DFT results

AgZr2 (I4/mmm) / DFT (LDA) / lattice constant a: 3.164 Å / lattice constant c: 11.950 Å [experiment: a = 3.246, c = 12.004 Å (diffraction)]
Na3MoO4Cl (P4/nmm) / optB86b-vdW / lattice constant a: 7.493 Å / lattice constant c: 5.323 Å [experiment: a = 7.494, c = 5.341 Å (296 K, diffraction)]
L10 FePt (P4/mmm) / revPBE+D3 / lattice constant a: 2.717 Å / lattice constant c: 3.624 Å [experiment: a = 2.719, c = 3.722 Å (ordered FePt, small tetragonal cell)]
C40 tantalum disilicide (P6_422) / r2SCAN0 / lattice constant a: 4.751 Å / lattice constant c: 6.538 Å [experiment: a = 4.773, c = 6.552 Å (CrSi2 type)]
monticellite (CaMgSiO4) (Pnma) / HSE06+D3 / lattice constant a: 10.982 Å / lattice constant b: 6.308 Å / lattice constant c: 4.778 Å [experiment: a = 11.11, b = 6.389, c = 4.828 Å (diffraction, on the paper's own axes)]
rutile GeO2 (P42/mnm) / PBE+D3 / lattice constant a: 4.453 Å / lattice constant c: 2.899 Å [experiment: a = 4.395, c = 2.852 Å (argutite (tetragonal))]
orthorhombic LuFeO3 (Pnma) / vdW-DF2 / lattice constant a: 5.692 Å / lattice constant b: 7.780 Å / lattice constant c: 5.311 Å [experiment: a = 5.215, b = 5.554, c = 7.564 Å (orthorhombic perovskite, Pbnm setting, powder XRD, on the paper's own axes)]
Ag8SiS6 (Pna21) / RPBE (remark: it relaxed far from the starting structure) / lattice constant a: 15.417 Å / lattice constant b: 7.794 Å / lattice constant c: 10.970 Å [experiment: a = 15.058, b = 7.436, c = 10.541 Å (298 K, powder XRD, on the paper's own axes)]
KInTe2O6 (Pnma) / DFT-r2SCAN / lattice constant a: 13.392 Å / lattice constant b: 5.844 Å / lattice constant c: 8.327 Å [experiment: a = 13.304, b = 5.834, c = 8.251 Å (298 K, diffraction, on the paper's own axes)]
NaInTe2 (I4/mcm) / DFT (LDA) / lattice constant a: 8.108 Å / lattice constant c: 7.034 Å [experiment: a = 8.33, c = 7.27 Å (diffraction)]
aluminium nitride / B3LYP / lattice constant a: 3.116 Å / lattice constant c: 5.001 Å [experiment: a = 3.11, c = 4.98 Å (wurtzite, 300 K)]
Bi7O5F11 (C2) / DFT-PBEsol / lattice constant a: 13.431 Å / lattice constant b: 5.556 Å / lattice constant c: 9.166 Å [experiment: a = 13.524, b = 5.529, c = 9.189 Å (293 K, powder X-ray diffraction, on the paper's own axes)]
TlCuSe2 (I-42d) / DFT-HSE06 / lattice constant a: 5.883 Å / lattice constant c: 11.912 Å [experiment: a = 5.844, c = 11.65 Å (chalcopyrite, L.T., 298 K)]
PbCl2-type thorium(IV) sulfide / DFT-PBEsol / lattice constant a: 7.197 Å / lattice constant b: 4.224 Å / lattice constant c: 8.564 Å [experiment: a = 7.267, b = 4.273, c = 8.615 Å (diffraction, on the paper's own axes)]
melilite-type CdSr2Ge2OS6 / optB86b-vdW / lattice constant a: 9.630 Å / lattice constant c: 6.199 Å [experiment: a = 9.573 Å (tetragonal)]
spinel FeCr2S4 (Fd-3m) / DFT (LDA) / lattice constant a: 9.509 Å [experiment: a = 9.998 Å (295 K, high-resolution synchrotron powder diffraction)]
KV2O13I3 (Ima2) / vdW-DF3-opt2 / lattice constant a: 13.824 Å / lattice constant b: 10.170 Å / lattice constant c: 7.875 Å [experiment: a = 14.136, b = 10.201, c = 8.064 Å (293 K, diffraction, on the paper's own axes)]
β-nickel monoaluminide / rVV10 / lattice constant a: 2.900 Å [experiment: a = 2.882 Å (B2)]
europium oxysulfate (C2/c) / B3LYP / lattice constant a: 13.974 Å / lattice constant b: 4.217 Å / lattice constant c: 8.190 Å / cell angle β: 107.48 degrees
SrAl2O4 (P21) / BLYP / lattice constant a: 5.245 Å / lattice constant b: 8.999 Å / lattice constant c: 8.621 Å / cell angle β: 93.54 degrees [experiment: a = 8.444, b = 8.822, c = 5.16 Å (298 K, powder diffraction, on the paper's own axes)]
forsterite (dimagnesium silicate) / vdW-DF-cx / lattice constant a: 10.234 Å / lattice constant b: 6.006 Å / lattice constant c: 4.780 Å [experiment: a = 10.198, b = 5.979, c = 4.749 Å (diffraction, on the paper's own axes)]
MoSi2-type Al2Os / DFT-r2SCAN / lattice constant a: 3.158 Å / lattice constant c: 8.308 Å [experiment: a = 3.162, c = 8.302 Å]
cubic perovskite strontium metagermanate / r2SCANh / lattice constant a: 3.790 Å
jamesonite (FePb4Sb6S14) / RPBE (remark: it relaxed far from the starting structure) / lattice constant a: 4.081 Å / lattice constant b: 21.343 Å / lattice constant c: 17.140 Å / cell angle β: 91.91 degrees
orthorhombic barium dihydride / HSEsol / lattice constant a: 6.697 Å / lattice constant b: 4.107 Å / lattice constant c: 7.750 Å [experiment: a = 6.782, b = 4.16, c = 7.843 Å (orthorhombic cotunnite-type, 298 K, Pnma setting, neutron powder diffraction, on the paper's own axes)]
ferroelectric lithium metatantalate (R3c) / HSE06+D3 / lattice constant a: 5.077 Å / lattice constant c: 13.685 Å [experiment: a = 5.154, c = 13.781 Å (single crystal, 298 K, congruent composition)]
thallium bismuth disulfide (R-3m) / PBE0 / lattice constant a: 4.117 Å / lattice constant c: 22.341 Å [experiment: a = 4.104, c = 21.872 Å (295 K, diffraction)]
EuK2SiSe5 (P2_1/c) / r2SCAN+D3 / lattice constant a: 11.608 Å / lattice constant b: 9.773 Å / lattice constant c: 8.818 Å / cell angle β: 91.30 degrees
BaB6 (Pm-3m) / AM05 / lattice constant a: 4.242 Å [experiment: a = 4.28 Å (CaB6 type, X-ray diffraction)]
MnV2O4 (Fd-3m) / B3LYP / lattice constant a: 8.578 Å [experiment: a = 8.519 Å (spinel)]
SnP2S6 (R3) / PBE+D3 / lattice constant a: 5.995 Å / lattice constant c: 19.193 Å [experiment: a = 5.999, c = 19.424 Å (layered rhombohedral R3, hexagonal setting)]
B2 ScAl (Pm-3m) / optB88-vdW / lattice constant a: 3.369 Å [experiment: a = 3.388 Å]